Q: What does optB88-vdW give for ZrHfGe2O8 (space group I-4m2, tetragonal) (under biaxial strain of +0.8% in the (100) plane)?
A: The calculated bandgap is 4.24 eV.

Task: estimate the r2SCAN0 result for 2H-AlAgO2 ((0001)-plane biaxial strain: +2%, cell clamped out of plane).
Answer: calculated bandgap 3.87 eV
In the lab, unstrained AlAgO2 (Pna21) shows a band gap of 2.95 eV (powder).

Q: What does HSE06 give for Mg4ZnO5 (space group I4/mmm) (-1.2% biaxial strain in the (001) plane)?
A: The calculated bandgap is 4.65 eV.

Task: estimate the HSE06 result for RhNi3Zn4 (space group P4/mmm).
Answer: calculated bandgap 0.00 eV

Q: What does HSE06 give for ScAgSe2 (space group R3m)?
A: The calculated bandgap is 1.79 eV.

Task: estimate the MS2 result for BSi2As (space group I-42d, tetragonal).
Answer: calculated bandgap 0.41 eV

Q: What does mBEEF give for the Co-Mn compound CoMn (space group Pm-3m, cubic)?
A: The calculated bandgap is 0.00 eV.

Q: What does r2SCAN give for Pd5Pb7 (space group I4mm) (on the lattice of Pd5Sn7)?
A: The calculated bandgap is 0.00 eV.